[r²SCAN] Ca3Au2 in P4/mbm: shortest Au–Au bond length = 3.01 Å, NN Ca–Au separation = 3.10 Å
[r²SCAN] Ga10RhLa2 in I4/mmm, tetragonal: calculated energy band gap = 0.00 eV
[r2SCAN+rVV10] PaCeK2S4 in P2/m, monoclinic: calculated SOC-corrected band gap = 0.00 eV
[r2SCAN+rVV10] K3WOS4H in Pmn2_1, orthorhombic: volume = 24.2 Å3/atom
[r²SCAN] RuMg3Sc4 in P4/mmm, tetragonal: absorptive part of the interband relative permittivity at 3 eV = 10, absorptive part of the interband relative permittivity at 5 eV = 7.1
[r2SCAN+rVV10] C6H6CdN8O4 in C2/c: volume = 10.6 Å3/atom; vs expt.: volume 10.92 Å³/atom (293 K, diffraction)
[r2SCAN+rVV10] nevskite (BiSe): second-order elastic constant C11 = 79.7 GPa, second-order elastic constant C12 = 29.8 GPa, second-order elastic constant C13 = 24.1 GPa, second-order elastic constant C33 = 35.8 GPa, second-order elastic constant C44 = 21.4 GPa, second-order elastic constant C14 = 11.6 GPa
[r²SCAN] Au8Ga in I4/mmm: plasma energy = 7.00 eV, root-mean-square Fermi velocity = 10.3 ×10⁵ m/s, ρ0λ product = 10.8 ×10⁻¹⁶ Ω m², lowest Drude plasma frequency = 6.83 eV, ħω_p (max) = 7.32 eV, best-axis ρλ = 9.78 ×10⁻¹⁶ Ω m²
[r²SCAN] Co2ZnSe4 in Fd-3m, cubic: NN Co–Se separation = 2.39 Å, NN Zn–Se separation = 2.44 Å
[r²SCAN] TcK2F6 in P-3m1, trigonal: enthalpy of formation = -2.86 eV/atom
[r²SCAN] Pd5MgYP2 in P4/mmm, tetragonal: second-order elastic constant C11 = 214 GPa, second-order elastic constant C12 = 89.6 GPa, second-order elastic constant C13 = 123 GPa, second-order elastic constant C33 = 210 GPa, second-order elastic constant C44 = 72.3 GPa, second-order elastic constant C66 = 54.1 GPa
[r²SCAN] In3ZnPt4Sr2 in P-4m2, tetragonal: DOS at the Fermi level (SOC included) = 0.43 per eV per atom
[r²SCAN] GaNi3Mg2 in P6_3/mmc, hexagonal: volume = 13.5 Å3/atom
[r2SCAN+rVV10] AgTl2ICl6 in C2/m, monoclinic: energy above the convex hull = 93 meV per atom, cohesion energy = 2.46 eV/atom, ρ_calc = 4.62 g cm⁻³, DFT+SOC formation energy = -0.704 eV/atom
[r²SCAN] ZnPd2Sr2 in C2/c, monoclinic: NN Pd–Zn separation = 2.61 Å, NN Sr–Pd separation = 3.14 Å
[r2SCAN+rVV10] La5Sb2NSe in P4/mmm, tetragonal: reflectance at 450 nm = 31 %, reflectance at 550 nm = 27 %, reflectance at 633 nm = 25 %, reflectance at 650 nm = 24 %